First-principles data

Formula & Space group & System & Functional & Volume [Å³ per atom] & measured \\
\hline
monoclinic CuO8ScW2 & P2, No. 3 & - & MACE-MPA-0 (machine-learned potential) & 12.1 & - \\
tetragonal O6PbSrTi2 & P4/mmm, No. 123 & - & PBEsol & 11.9 & - \\
D03 Fe3Ni & - & pressure: 9 GPa & PBEsol & 10.7 & - \\
rutile vanadium dioxide & - & antiferromagnetic order between adjacent (001) planes & PBE & 9.9 & VO2 (P42/mnm): volume = 9.77 Å³/atom (diffraction) \\
orthorhombic GeMo2Si3 & Amm2, No. 38 & - & SevenNet-0 (machine-learned potential) & 14.1 & - \\
hexagonal AgCaY6 & P-6m2, No. 187 & - & SevenNet-l3i5 (machine-learned potential) & 31.4 & - \\
rhombohedral yttrium orthoaluminate & R-3, No. 148 & - & PBE & 11.5 & YAlO3 (P63/mmc): volume = 12.34 Å³/atom (diffraction) \\
rhombohedral CdPSbSn & R3m, No. 160 & pressure: 6 GPa & PBEsol & 27.1 & - \\
tetragonal MgO2Zn & P-4m2, No. 115 & - & PBE & 12.4 & - \\
trigonal GePb & P3m1, No. 156 & - & SCAN & 31.5 & - \\
monoclinic Al3InO6 & Cm, No. 8 & biaxially strained by +1% in the (001) plane & PBE+D3(BJ) & 10.8 & - \\
wurtzite-derived zinc silicon nitride & - & +1.5% strain applied along the [010] axis & PET-OMAD-S (machine-learned potential) & 10.3 & - \\
tetragonal manganese & I4/mmm, No. 139 & - & PBE & 11.5 & Mn (I-43m): volume = 12.21 Å³/atom (298 K, diffraction) \\
trigonal CdMg3O4 & P3m1, No. 156 & - & PBE & 13.3 & - \\
rhombohedral LiNbS3 & R3c, No. 161 & - & PET-MAD-S 1.6 (machine-learned potential) & 19.4 & - \\
hcp silver & - & - & PBE+rVV10L & 17.5 & volume = 17.81 Å³/atom (diffraction) \\